First-principles data

| Compound | Symmetry | Case | Theory | Remark | Result | measured |
|---|---|---|---|---|---|---|
| Fe3Pt | - | (111) film, about 9 Å thick, with Mn for the outermost Fe | PBEsol | - | calculated band gap 0.00 eV | - |
| Ag | - | palladium at a substitutional site (Pd_Ag), 1 out of 27 | PBE | doubtful | substitutional energy -0.38 eV | - |
| ordered Mg₀.₅Zn₀.₅Te | Pmc2₁ | - | HSE06@PBE | - | calculated band gap 2.31 eV | - |
| YThN2 | P4/mmm | - | r2SCAN+SOC | - | calculated band gap 0.00 eV | - |
| ordered PbTe₀.₅S₀.₅ | R3̄m | (112̄0) face, d_slab = 8.7 Å | HSEsol | - | calculated band gap 1.60 eV | - |
| Ga₄P₂AsSb | Cm | - | PET-OMat-S (machine-learned potential) | - | V/N 23.7 Å^3/atom | - |
| ordered Zr₀.₅Ti₀.₅N | P4/mmm | - | PBE | - | DOS near EF (about ±0.2 eV) 0.408 states/eV per atom; average Fermi velocity 7.420 10⁵ m/s | - |
| CsCl-type ScCu | - | - | AM05 | - | DOS near EF (about ±0.4 eV) 0.820 states/eV per atom | - |
| ferroelectric LiTaO₃ | R3c | - | HSE06@PBE | - | calculated largest spacing between adjacent energy levels near the Fermi level 5.780 eV; calculated E_LUMO − E_HOMO 5.780 eV | band gap = 4.7 eV |
| NaLi3Cu4O4 | Imm2 | - | PBEsol+U | doubtful | electron effective mass 0.71 m0 | - |
| VMoN₂ | P3̄m1 | (101̄0) face, d_slab = 4.8 Å | LDA | - | DOS near EF (about ±0.2 eV) 0.578 states/eV per atom | - |
| Ru2HgSi | P4/mmm | - | PET-OMat-S (machine-learned potential) | - | elastic tensor component C44 65.01 GPa; Poisson's ratio from the Hill-averaged bulk and shear moduli 0.326; longitudinal acoustic velocity (polycrystalline average) 4.678 km/s; polycrystalline transverse sound velocity 2.378 km/s; Debye temperature (elastic) 321.1 K | - |
| Ge2SSe | P21/m | sheet, 3 layers | MS2 | - | EA 3.60 eV | - |
| NiAs-type CrSb | P6₃/mmc | (101̄0) face, d_slab = 7.0 Å | r2SCAN | doubtful: a reported test of magnetic order or of stability may not show what is said of it | magnetic moment per atom 1.54 μB per atom | - |
| InP | - | (110) face, d_slab = 4.2 Å | PET-MAD-S 1.6 (machine-learned potential) | - | specific surface energy 0.60 J m⁻² | surface energy = 0.86 J/m² (single crystal, (110) face, indentation bend fracture) |
| ordered Hf₀.₅Ti₀.₅O₂ | C2/m | - | PBE | - | formation energy from the elements -3.29 eV/atom | HfTiO4 (orthorhombic alpha-PbO2 type, disordered, Pbcn): formation enthalpy = -2034 kJ/mol, or -3.513 eV/atom (powder, 298 K, oxide-melt solution calorimetry with tabulated oxide enthalpies) |
| CaC2-type LaC₂ | - | - | PBE+D3 | doubtful: it includes the strain energy of another functional's geometry | formation energy from the elements -0.22 eV/atom | formation enthalpy = -17 kcal/mol (298 K) |
| HfCd | P4/nmm | (110) face, d_slab = 6.4 Å | PBEsol | - | vacuum work function 3.87 eV | - |
| beta-SbO₂ | - | selenium substituting for antimony (Se_Sb) (4-fold site), 1 out of 12 | PBEsol | - | cell parameter a 12.17 angstrom; lattice constant b 4.897 angstrom; lattice parameter c 5.403 angstrom; average nearest-neighbor distance at the 4-coordinate dopant site 1.896 angstrom; relative change in volume per atom 1.203 % | - |
| TaNbC | P3m1 | (112̄0) face, d_slab = 7.8 Å | PBE | - | vacuum work function 3.50 eV | - |
| ordered Sn₀.₂₅Si₀.₂₅Ge₀.₅ | C2/m | (100) face, slab thickness 20.5 Å, H-passivated | SCAN | - | EA 4.24 eV | - |
| Ge₅Si | Cm | +1.5% biaxial epitaxial strain on (112̄0), i.e. {110} referred to the cubic parent cell | optB86b-vdW | - | calculated E_LUMO − E_HOMO 0.000 eV | - |
| Y4Sc2In2SN7 | Cm | close pair | PBEsol | doubtful | pair binding energy (negative = bound) -0.566 eV | - |
| Hf₄CN₃ | R3̄m | - | r2SCAN | - | DOS near EF (about ±0.4 eV) 0.230 states/eV per atom | - |